HgTe (F-43m) was studied in GGA-PBEsol, where its longitudinal speed of sound in a polycrystal equals 2.786 km/s, its transverse speed of sound in a polycrystal equals 1.336 km/s and its elastic Debye temperature equals 137.0 K. Experimentally, it has a longitudinal speed of sound of 2.76 km/s (298 K) and a Debye temperature of 142.8 K (from elastic constants, limit T to 0 K).

trigonal ordered Ge0.25Si0.75 (No. 156) (under uniaxial strain of -1.5% in the [0001] direction) was studied in GGA-PBEsol, where its transverse speed of sound in a polycrystal equals 4.298 km/s and its elastic Debye temperature equals 519.2 K.

orthorhombic Sc2GaN3 (scandium gallium nitride) (No. 71) was studied in MACE-MPA-0 (machine-learned potential), where its formation energy equals -1.28 eV/atom.

cubic elemental silver (No. 225) (pressurized to 3 GPa) was studied in r²SCAN, where its volume equals 16.8 Å³/atom. In the lab, Ag (Fm-3m) at ambient pressure shows a volume of 17.06 Å³/atom (diffraction).

Within GGA-PBEsol, B2 PdCu (+1.5% (110) biaxial strain) is found to have a volume of 13.2 Å³/atom. Experimentally, unstrained PdCu (Pm-3m) has a volume of 13.34 Å³/atom (diffraction).

Within DFT-LDA, MgRu2 (Fd-3m) is found to have a magnetic moment of 0.00 μB/atom.

Within r²SCAN, MoP (P-6m2) is found to have a resistivity times mean free path, ρλ (in the basal plane) of 13.02 10⁻¹⁶ Ω m² and a resistivity times mean free path, ρλ (along c) of 9.297 10⁻¹⁶ Ω m².

Within MACE-MPA-0 (machine-learned potential), rhombohedral TiTaC (titanium tantalum carbide) (No. 160) is found to have a volume of 13.5 Å³/atom.

defect chalcopyrite zinc selenogallate was studied in PET-OMAD-S (machine-learned potential), where its elastic constant C44 equals 37.38 GPa, its Poisson's ratio (Hill average) equals 0.229, its longitudinal speed of sound in a polycrystal equals 3.818 km/s, its transverse speed of sound in a polycrystal equals 2.264 km/s and its elastic Debye temperature equals 260.6 K.

Within PET-OMAD-S (machine-learned potential), HfPd2Al (Fm-3m) (on the lattice of HfCu2Al) is found to have a shear modulus (Hill average) of 41.16 GPa, a Young's modulus (Hill average) of 117.1 GPa, an elastic constant C11 of 283.7 GPa, an elastic constant C12 of 235.4 GPa, an elastic constant C44 of 58.79 GPa and a Poisson's ratio (Hill average) of 0.422.

ZrTa2C3 (I4/mmm) was studied in GGA-PBEsol, where its lattice constant a equals 3.191 Å, its lattice constant c equals 13.50 Å, its density equals 11.82 g/cm³ and its mean distance to the nearest neighbour equals 2.225 Å.

Within GGA-PBEsol, Ti2AlCu (P4mm) is found to have a density of 5.206 g/cm³, a mean distance to the nearest neighbour of 2.644 Å, a lattice constant a of 2.850 Å, a lattice constant c of 7.312 Å and a mean distance from the Al site to its 14 nearest neighbours of 2.870 Å.

Within DFT-LDA, trigonal CaGaGeH (No. 156) is found to have a volume of 16.5 Å³/atom. In experiments on CaGaGeH (P3m1), the volume is 17.90 Å³/atom (diffraction).

SrSi2 (R-3m) was studied in GGA-PBEsol, where its lowest optical phonon at the zone centre (negative if imaginary) equals 127.9 cm⁻¹, its resistivity from phonons at 300 K (in the basal plane) equals 39.37 μΩ cm, its resistivity from phonons at 300 K (along c) equals 25.55 μΩ cm, its electron-phonon coupling constant λ equals 0.144 and its electrons' mean free path at 300 K equals 15.16 nm.

tetragonal Nb2Zr2CN (No. 99) was studied in GGA-PBEsol, where its formation energy equals -0.71 eV/atom.

tetragonal SrC2 (I4/mmm) (-2% uniaxial strain along [110]) was studied in GGA-PBE, where its volume equals 19.0 Å³/atom. Experimentally, unstrained SrC2 (I4/mmm) has a volume of 19.09 Å³/atom (diffraction).